B2 RuAl in No. 221 | DFT (r2SCAN) | B_0: 222 GPa [experiment: bulk modulus 208 GPa (polycrystal, experimental column of Table 8)]
ScAlN2 in P-4m2, -1.6% biaxial strain in the (001) plane | PET-MAD-S 1.6+D3(BJ) (machine-learned potential) | min. optical phonon freq. at Γ (imag. as negative): 274.6 cm-1
Ca1 H2 in No. 225 | PET-OMAD-S (machine-learned potential) (remark: without LO-TO splitting) | maximum zone-center phonon frequency (no LO-TO splitting): 957 cm-1
B2 La1 Rh3 in No. 191 | DFT (PBEsol) | electronic DOS in a window of about ±0.2 eV centered on the Fermi energy: 0.510 states/eV per atom | isotropically averaged Drude plasma energy: 5.209 eV | in-plane Drude plasma frequency: 3.392 eV | Drude plasma energy ħω_p along the c axis: 7.641 eV | ρ × λ (directional average): 10.40 10⁻¹⁶ Ω m² | (ρλ)_ab: 21.71 10⁻¹⁶ Ω m²